DFT results

Crystal	Symmetry	Case	experiment	Theory	Remark	Result
chalcopyrite CdGeAs$_2$	-	ε_[110] = -1.5%, uniaxial	unstrained CdGeAs2 (chalcopyrite, I-42d): band gap 0.53 eV (298 K)	B1WC	-	calculated energy band gap 0.50 eV
CuGa2S3Br	Cm	-	-	DFT-r2SCAN	-	V/N 21.6 Å^3/atom
La$_2$GaNiB$_2$N$_2$	P-4m2, #115	-	-	DFT-r2SCAN	-	volumetric mass density 6.927 g/cm³; nearest-neighbor distance averaged over all atoms 1.935 angstrom; a 3.704 angstrom; unit-cell parameter c 7.963 angstrom; mean Ga-site bond distance (CN = 4) 2.277 angstrom
K$_3$H$_2$F	Immm, #71	-	-	DFT-PBEsol	-	heat of formation -1.05 eV per atom
Sn3Ge2S10	P-3m1	-2.4% biaxial strain in the (0001) plane	-	r2SCAN+rVV10	-	energy relative to the unstrained structure 14.61 meV/atom; ⟨σ$_∥$⟩ (tension positive) -4.679 GPa
SnHfSi$_2$O$_8$	Cmmm, #65	-	-	PET-OMat-S (machine-learned potential)	-	V/N 10.3 Å^3/atom
In$_4$Al$_2$AsPSb$_4$	C2, #5	-	-	B3LYP	-	calculated energy band gap 0.63 eV
nickel copper silicide Ni$_3$CuSi$_2$	P6/mmm, #191	-	-	DFT-r2SCAN	-	out-of-plane (c-axis) ρλ product 6.776 10⁻¹⁶ Ω m²
SiSn	Pmma	+1.2% biaxial strain in the (001) plane	-	DFT-HSE06	-	V/N 27.2 Å^3/atom
calcium scandium titanium oxide CaSc$_2$TiO$_6$	R3, #146	-	-	DFT-PBEsol	-	θ$_D$^el 634.6 K
Cd5SSe3Te	R3m	-	-	DFT-PBEsol	-	lowest optical phonon frequency at Γ (imaginary shown as negative) 21.67 cm^-1; average lattice thermal conductivity at 300 K 4.390 W m-1 K-1; phonon thermal conductivity κ$_{ph}$ in the plane normal to c at 300 K 4.674 W m-1 K-1; Tr(κ$_L$)/3 at 300 K with zero isotopic mass variance 4.457 W m-1 K-1
SnSi4Ge2C	Cm	-	-	DFT-HSE06	doubtful: the cell isn't fully relaxed	V/N 19.1 Å^3/atom
lanthanum tantalum oxide LaTaO$_4$	P2/c, #13	-	-	DD-RSH-CAM+SOC	-	calculated min. direct gap 7.128 eV
Si$_2$GeSn	R3m, #160	(0001) plane strained biaxially by +0.8%	-	PET-MAD-S 1.6 (machine-learned potential)	-	energy relative to the unstrained structure 1.346 meV/atom; ⟨σ$_∥$⟩ (tension positive) 1.107 GPa
Pt-Pd compound PtPd$_3$	I4/mmm, #139	-	-	DFT-HSE06	-	calculated energy band gap 0.00 eV
Mg-Pd-Sn compound Mg$_2$Pd$_3$Sn$_2$	R3m, #160	-	-	DFT-PBEsol	-	elastic constant C$_{33}$ 169.6 GPa; elastic constant C$_{44}$ 34.80 GPa; Hill-averaged Poisson ratio 0.350; polycrystalline longitudinal sound velocity 4.375 km/s; transverse acoustic velocity v$_T$ in polycrystalline form 2.102 km/s; θ$_D$^el 267.8 K
FeCoNi2	P4/mmm	-2% biaxial strain in the (001) plane	-	DFT-HSE06	without LO-TO splitting	maximum zone-center phonon frequency (no LO-TO splitting) 306 cm^-1
cadmium tin sulfide CdSnS$_2$	C2/m, #12	-	-	N12	-	lowest optical phonon frequency at Γ (imaginary shown as negative) 16.65 cm^-1
lutetium manganese antimonide LuMn$_2$Sb$_2$	P-3m1, #164	-	-	DFT-r2SCAN	-	transverse acoustic velocity v$_T$ in polycrystalline form 1.981 km/s; θ$_D$^el 228.5 K
ceria (CeO2)	Fm-3m	-	volume 13.19 Å³/atom (295 K, diffraction)	LDA+U	-	V/N 13.2 Å^3/atom
zinc nitride Zn$_3$N$_2$	P6$_3$/mmc, #194	-	-	PBEsol+D3(BJ)	-	V/N 11.2 Å^3/atom
TaW$_2$CN$_2$	Amm2, #38	-	-	DFT-HSE06	-	calculated energy band gap 0.00 eV
Zr-Ni-Au-Al compound ZrNiAuAl	P-6m2, #187	-	-	EAM (force field)	without LO-TO splitting	maximum zone-center phonon frequency (no LO-TO splitting) 266 cm^-1
nickel telluride NiTe	R-3m, #166	ε_[1-100] = -1%, uniaxial	-	HSE06+D3(BJ)	-	lowest optical phonon frequency at Γ (imaginary shown as negative) 91.90 cm^-1
Al$_3$GaC$_2$O$_2$	Fmm2, #42	-	-	DFT-HSE06	-	calculated energy band gap 1.95 eV
Cu3Ti-type Cu$_3$Sn	-	sheared by +1.5% between the [010] and [100] axes	-	MACE-MPA-0 (machine-learned potential)	without LO-TO splitting	maximum zone-center phonon frequency (no LO-TO splitting) 195 cm^-1
calcium lead titanium oxide CaPbTi$_2$O$_6$	Amm2, #38	-	-	DFT-r2SCAN	-	compression modulus 89 GPa
Li$_2$CuPS$_4$	I-4, #82	-	-	DFT (LDA)	-	V/N 17.5 Å^3/atom
rubidium aluminum telluride RbAlTe$_2$	C2/c, #15	keeping the CsAlTe$_2$ lattice	-	r2SCAN+D3(BJ)	-	ε(0) 9.7
Zn2HgTe3	I212121	-	-	OFR2	-	V/N 27.0 Å^3/atom
TiSTe	C2/m, #12	-	-	r2SCAN+rVV10	-	lowest optical phonon frequency at Γ (imaginary shown as negative) 81.66 cm^-1
As4 Hg1 Sc4 Se1	#160	+3% uniaxial deformation along [11-20]	-	DFT-PBEsol	-	lowest optical phonon frequency at Γ (imaginary shown as negative) 11.38 cm^-1